| Compound | Symmetry | System | Theory | Remark | Result | experiment |
|---|---|---|---|---|---|---|
| TaGe | F-43m, No. 216 | - | LDA (VWN) | - | electronic DOS in a window of about ±0.2 eV centered on the Fermi energy 0.885 states/eV per atom; Fermi velocity averaged over the Fermi surface 3.616 10⁵ m/s | - |
| Mo2CoNiSi2 | R-3m | +1.5% uniaxial strain along [11-20] | GGA-PBEsol | - | electronic DOS in a window of about ±0.2 eV centered on the Fermi energy 0.662 states/eV per atom; strain energy per atom 1.328 meV/atom; uniaxial stress (tension positive) 2.180 GPa | - |
| Zr2N | P42/mnm, No. 136 | uniaxial strain ∥ [001]: +3.6% | optB88-vdW | - | electronic DOS in a window of about ±0.2 eV centered on the Fermi energy 0.553 states/eV per atom | - |
| hcp zinc | - | - | vdW-DF-cx | - | electronic DOS in a window of about ±0.2 eV centered on the Fermi energy 0.171 states/eV per atom; Fermi velocity averaged over the Fermi surface 14.72 10⁵ m/s | - |
| PtNiGe | I-4m2, No. 119 | (001) plane strained biaxially by -2.25%, remaining dimensions unchanged | GGA-PBE | - | electronic DOS in a window of about ±0.2 eV centered on the Fermi energy 0.314 states/eV per atom; Fermi velocity averaged over the Fermi surface 8.594 10⁵ m/s; strain energy per atom 19.27 meV/atom; avg. in-plane stress (+ = tension) -9.134 GPa | - |
| NbBSi2 | R3m, No. 160 | - | GGA-PBE | - | electronic DOS in a window of about ±0.2 eV centered on the Fermi energy 0.417 states/eV per atom; Fermi velocity averaged over the Fermi surface 5.284 10⁵ m/s | - |
| TiWCr2C2 | P4mm, No. 99 | - | LDA | - | electronic DOS in a window of about ±0.2 eV centered on the Fermi energy 0.608 states/eV per atom | - |
| NaSb | Fd-3m, No. 227 | - | LDA+SOC | - | electronic DOS in a window of about ±0.2 eV centered on the Fermi energy 0.519 states/eV per atom | - |
| Ni6GaAl | P4/mmm, No. 123 | - | GGA-PBEsol | doubtful: the average over energy may be far from the value at the Fermi level itself, and can even change the other way | electronic DOS in a window of about ±0.2 eV centered on the Fermi energy 0.907 states/eV per atom | - |
| ZrTi3Si3Ge | Pm, No. 6 | +1.2% isotropic strain within the (001) plane | GGA-PBE | - | electronic DOS in a window of about ±0.2 eV centered on the Fermi energy 0.383 states/eV per atom | - |
| Re2S3Se | - | sheet, on the lattice of W2S3Se | LDA | - | electronic DOS in a window of about ±0.2 eV centered on the Fermi energy 0.364 states/eV per atom | - |
| RuCoGa2 | Fm-3m, No. 225 | - | WC | doubtful | electronic DOS in a window of about ±0.2 eV centered on the Fermi energy 0.404 states/eV per atom | - |
| SnZn3Te4 | P4/mmm | - | rev-vdW-DF2 | doubtful | electronic DOS in a window of about ±0.2 eV centered on the Fermi energy 0.346 states/eV per atom | - |
| NiCu3 | Pmmm, No. 47 | cell parameters taken from PtCu3 | LDA | doubtful | electronic DOS in a window of about ±0.2 eV centered on the Fermi energy 0.501 states/eV per atom | - |
| RuCoPtRh | P4mm, No. 99 | - | WC | - | electronic DOS in a window of about ±0.2 eV centered on the Fermi energy 1.187 states/eV per atom; Fermi velocity averaged over the Fermi surface 3.592 10⁵ m/s; electron spin polarization in an energy window around EF -25.46 %; maximum site-projected spin moment 1.453 Bohr magnetons | - |
| D03 Mn3Ge | - | - | AM05 | doubtful | electronic DOS in a window of about ±0.2 eV centered on the Fermi energy 0.865 states/eV per atom; Fermi velocity averaged over the Fermi surface 1.817 10⁵ m/s; electron spin polarization in an energy window around EF 78.78 %; maximum site-projected spin moment 2.354 Bohr magnetons | Mn3Ge (D0_19, P63/mmc): ordered moment = 2.4 μB (for Mn, 77 K, composition Mn3.4Ge) |
| Pt4Ni2Ge3 | Amm2 | - | GGA-PBE | - | electronic DOS in a window of about ±0.2 eV centered on the Fermi energy 0.292 states/eV per atom | - |
| LaAu | Cmcm, No. 63 | - | GGA-PBE | - | electronic DOS in a window of about ±0.2 eV centered on the Fermi energy 0.758 states/eV per atom; Fermi velocity averaged over the Fermi surface 4.278 10⁵ m/s | - |
| delafossite platinum cobaltate | - | - | GGA-PBEsol | - | electronic DOS in a window of about ±0.2 eV centered on the Fermi energy 1.087 states/eV per atom; Fermi velocity averaged over the Fermi surface 2.149 10⁵ m/s | - |
| KCuCrN2 | P-4m2 | - | LAK | doubtful | electronic DOS in a window of about ±0.2 eV centered on the Fermi energy 0.301 states/eV per atom; electron spin polarization in an energy window around EF 100 % | - |
| Co2GeSi | P21/m, No. 11 | - | GGA-PBEsol | - | electronic DOS in a window of about ±0.2 eV centered on the Fermi energy 0.601 states/eV per atom; electron spin polarization in an energy window around EF -23.09 %; maximum site-projected spin moment 0.305 Bohr magnetons | - |
| WReSe4 | - | two-dimensional crystal | GGA-PBEsol | - | electronic DOS in a window of about ±0.2 eV centered on the Fermi energy 0.387 states/eV per atom | - |
| fluorite-type cobalt disilicide | - | (001) plane strained biaxially by -3%, remaining dimensions unchanged | rSCAN | - | electronic DOS in a window of about ±0.2 eV centered on the Fermi energy 0.303 states/eV per atom; Fermi velocity averaged over the Fermi surface 8.206 10⁵ m/s | - |
| Au2GaAl3 | Pmmm | - | GGA-PBEsol | - | electronic DOS in a window of about ±0.2 eV centered on the Fermi energy 0.388 states/eV per atom | - |
| CsCl-type TiAu | - | - | TPSS | - | electronic DOS in a window of about ±0.2 eV centered on the Fermi energy 1.028 states/eV per atom; Fermi velocity averaged over the Fermi surface 2.952 10⁵ m/s; electron spin polarization in an energy window around EF 16.95 %; maximum site-projected spin moment 0.760 Bohr magnetons | TiAu (orthorhombic Pmma): ordered moment = 0.15 μB (for Ti, neutron diffraction) |
| LaY | P-6m2, No. 187 | +2.4% isotropic strain within the (0001) plane | LDA | - | electronic DOS in a window of about ±0.2 eV centered on the Fermi energy 1.772 states/eV per atom; Fermi velocity averaged over the Fermi surface 2.876 10⁵ m/s; avg. in-plane stress (+ = tension) 1.556 GPa | - |
| Ir6PtNi | P-6m2, No. 187 | - | GGA-PBEsol | - | electronic DOS in a window of about ±0.2 eV centered on the Fermi energy 1.709 states/eV per atom | - |
| hexagonal tungsten mononitride | P-6m2, No. 187 | - | GGA-PBE | - | electronic DOS in a window of about ±0.2 eV centered on the Fermi energy 0.517 states/eV per atom; Fermi velocity averaged over the Fermi surface 6.998 10⁵ m/s | - |
| cubic Laves phase NbCr2 | - | +2% isotropic strain within the (111) plane | GGA-PBEsol | - | electronic DOS in a window of about ±0.2 eV centered on the Fermi energy 1.063 states/eV per atom; strain energy per atom 10.55 meV/atom; avg. in-plane stress (+ = tension) 6.074 GPa | - |
| MoRhNi2 | P3m1, No. 156 | - | GGA-PBE | - | electronic DOS in a window of about ±0.2 eV centered on the Fermi energy 1.326 states/eV per atom; Fermi velocity averaged over the Fermi surface 2.573 10⁵ m/s | - |
| Hf2Si2PI | P4mm | - | optB86b-vdW | doubtful | electronic DOS in a window of about ±0.2 eV centered on the Fermi energy 0.171 states/eV per atom | - |
| Ag2NiSn | Pm, No. 6 | +0.75% isotropic strain within the (001) plane | PW91 | - | electronic DOS in a window of about ±0.2 eV centered on the Fermi energy 0.489 states/eV per atom; strain energy per atom 0.747 meV/atom; avg. in-plane stress (+ = tension) 0.783 GPa | - |